formula, symmetry, system, functional, remark, result, measured
Pd3Bi2S2, I213, "Sn substituting for Bi, 1 in 8", r2SCAN, -, substitution energy -0.16 eV, -
tetragonal Al3Mn4, "I4/mmm, no. 139", -, PET-OMat-S (machine-learned potential), -, energy of formation -0.24 eV per atom, -
Tl2ReBr6, C2/m, -, HSEsol, not the ground state, net moment 0.33 μB per atom, -
Nb4GaC2P, P-6m2, -, PET-OMAD-S (machine-learned potential), -, shear modulus (Hill average) 106.5 GPa; Young's modulus (Hill average) 267.9 GPa; elastic constant C11 301.3 GPa; elastic constant C12 97.20 GPa; elastic constant C13 147.3 GPa; elastic constant C33 278.0 GPa, -
Ta2PtPd4, C2/m, "(100) surface, 8.9 Å film", PBEsol, -, work function 4.59 eV, -
tetragonal Mo3B2, "P4/mbm, no. 127", "Mo-site Pd (Pd_{Mo}) (6-fold site), 1 in 18", LDA, doubtful: it includes the strain energy of another functional's geometry, substitution energy 1.74 eV, -
trigonal Sr2CN2F2(11-20), "P-3m1, no. 164", 8.0 Å film, PBEsol, -, surface energy 0.56 J/m², -
cubic MnTiF6 (manganese hexafluorotitanate), "Fm-3m, no. 225", "(001) surface, 15.8 Å film", HISS, -, computed band gap 4.92 eV, -
orthorhombic Ag7Co, "Fmmm, no. 69", -, HSE12s, -, computed band gap 0.00 eV, -
rhombohedral Nb5TaC3, "R3, no. 146", "Ta-site Ti (Ti_{Ta}), 1 in 4", r2SCAN, -, density of states within about 0.4 eV of the Fermi level 0.418 states/eV per atom, -
trigonal NiPdCo6(11-20), "P3m1, no. 156", 5.0 Å film, HSE06, -, computed band gap 0.00 eV, -
monoclinic W3Ta3B4, "Cm, no. 8", "B-site N (N_{B}) (site 1 of 3), 1 in 12", PBEsol, -, substitution energy 1.91 eV, -
C15 Fe2Yb, "Fd-3m, no. 227", "Fe-site Ni (Ni_{Fe}), 1 in 16", MGGAC, 4f moments left out, density of states within about 0.4 eV of the Fermi level 0.938 states/eV per atom; spin polarisation near the Fermi level -63.45 %; net spin moment of the cell 34.32 μB; largest spin moment on one atom 2.502 μB, -
MgPb2HgSe4, I-42m, -, PBEsol, doubtful: the cell is unstable against strain in DFT, elastic constant C11 42.58 GPa; elastic constant C12 36.61 GPa; elastic constant C13 38.57 GPa; elastic constant C33 52.37 GPa; elastic constant C44 -19.93 GPa, -
UPt3, P63/mmc, -, PET-OMat-S (machine-learned potential), -, volume 18.0 Å³ per atom, volume 17.62 Å³/atom (diffraction)
rhombohedral In2Zn2S5, "R3m, no. 160", "two-dimensional (2D) nanosheet, 2 layers", rVV10, doubtful, work function 4.02 eV, -